Simulation summary

LDA run on WZrS2Se2 (P3m1) finished: theoretical band gap = 0.0 eV
PET-OMat-S (machine-learned potential) run on monoclinic intermetallic Ti4NiCu3Al4 (Pm, No. 6) finished: lowest ω_opt(Γ) (< 0 if imaginary) = 96.63 1/cm
MACE-MPA-0 (machine-learned potential) run on trigonal BGa4InN6 (P3m1, No. 156) finished: cell volume per atom = 11 Å³ per atom
r²SCAN run on ZrTi4N5 (R-3m) finished: mean density of states in a window of roughly ±0.2 eV centred on E_F = 0.385 states/eV per atom
LDA run on LaLuSc2O6 (P-3m1) finished: cell volume per atom = 13 Å³ per atom
WC run on monoclinic ordered Ta0.25Nb0.75P (Cc, No. 9), Cc site ordering, fraction of unlike pairs = 50% (remark: doubtful: it includes the strain energy of another functional's geometry) finished: total energy with respect to the C2-ordered phase = 0.166 meV/atom
GGA-PBEsol run on orthorhombic GeNNaO (Pca21, No. 29) finished: cell volume per atom = 13 Å³ per atom
EAM (force field) run on orthorhombic intermetallic Ti3MoAl8 (Imm2, No. 44), under biaxial strain of -1.5% in the (001) plane finished: E_strain = 1.443 meV/atom, ⟨σ_∥⟩ (tension positive) = -0.981 GPa
r²SCAN run on tetragonal HNNi2 (P-4m2, No. 115), at 8 GPa finished: theoretical band gap = 0.0 eV
GGA-PBE run on cubic intermetallic MnPtAgPb (P-43m, No. 215) finished: total magnetic moment per atom = 1.1 μ_B/atom
r²SCAN run on tetragonal AsB2N (P-4m2, No. 115), under biaxial strain of -1% in the (110) plane finished: cell volume per atom = 9 Å³ per atom
r²SCAN run on trigonal ordered Sn0.125Si0.875 (P3m1, No. 156), +3.6% strain applied along the [0001] axis finished: mean density of states in a window of roughly ±0.2 eV centred on E_F = 0.090 states/eV per atom, E_strain = 16.35 meV/atom, tension-positive uniaxial stress = 6.499 GPa
GGA-PBEsol run on tetragonal intermetallic CuAl2 (I4/mmm, No. 139) finished: lowest ω_opt(Γ) (< 0 if imaginary) = 168.8 1/cm
optB88-vdW run on cubic lead hafnium niobium oxide Pb2HfNbO6 (Fm-3m, No. 225) finished: mean density of states in a window of roughly ±0.4 eV centred on E_F = 0.389 states/eV per atom
GGA-PBEsol run on B1 INa finished: cell volume per atom = 33 Å³ per atom [measured: volume 33.90 Å³/atom (diffraction)]
LDA run on InGaSSe (P-6m2) finished: effective mass of electrons = 0.12 m_0
GGA-PBE run on Mg2TeS (P-4m2) finished: lowest ω_opt(Γ) (< 0 if imaginary) = 89.14 1/cm
GGA-PBEsol run on trigonal lanthanum bismuth scandium oxide LaBiSc2O6 (P-3m1, No. 164) finished: direction-averaged hole mass m_h (harmonic mean) = 1.560 m_0
GGA-PBE run on tetragonal lead titanium niobium oxide Pb2TiNbO6 (P4/mmm, No. 123) finished: cell volume per atom = 13 Å³ per atom
GGA-PBEsol run on Ga3Al2AsSb4 (Cm) finished: cell volume per atom = 28 Å³ per atom
r²SCAN run on monoclinic AlInN6Sc2Y2 (P2/m, No. 10), under biaxial strain of -4.5% in the (001) plane finished: E_strain = 77.24 meV/atom, ⟨σ_∥⟩ (tension positive) = -23.62 GPa
GGA-PBE run on cubic intermetallic Cd3In (Pm-3m, No. 221) finished: cell volume per atom = 24 Å³ per atom
SevenNet-l3i5 (machine-learned potential) run on hexagonal intermetallic Ni6GaSn (P-6m2, No. 187) finished: cell volume per atom = 12 Å³ per atom
revPBE run on Li4CuMnO4 (P2/m) (remark: doubtful: it includes the strain energy of another functional's geometry) finished: formation enthalpy = -1.3 eV/atom
PET-MAD-S 1.6 (machine-learned potential) run on monoclinic Ga4ISSe2 (Cm, No. 8) finished: lowest ω_opt(Γ) (< 0 if imaginary) = -47.32 1/cm
WC run on trigonal beryllium chloride BeCl2 (P-3m1, No. 164), +1.6% strain applied along the [1-100] axis finished: theoretical band gap = 5.7 eV
GGA-PBEsol run on In2Al3P2As3 (Imm2), on the lattice of Ga2Al3P2As3 finished: direction-averaged hole mass m_h (harmonic mean) = 0.234 m_0
r²SCAN run on TiV2W3N6 (Imm2), -3% uniaxial strain along [001] finished: cell parameter a = 5.543 angstrom, b lattice parameter = 8.560 angstrom, c = 4.749 angstrom, volumetric mass density = 11.57 g/cm³, avg. NN distance r_NN = 2.102 angstrom, d_min(W–first shell) = 2.117 angstrom
LDA run on hexagonal ordered Sn0.5Ge0.5 (P63/mmc, No. 194) (remark: doubtful: it includes the strain energy of another functional's geometry) finished: total energy with respect to the P3m1 structure = 79.00 meV/atom
GGA-PBE run on SnZn6SeTe6 (Cm) (remark: doubtful: the result may have an error that comes from the set-up or the analysis) finished: average first-shell bond length around the Zn site = 2.890 angstrom
GGA-PBE run on cubic lead strontium titanium oxide PbSrTi2O6 (Fm-3m, No. 225) finished: cell volume per atom = 12 Å³ per atom
r²SCAN run on RhCu (P-6m2) finished: cell volume per atom = 13 Å³ per atom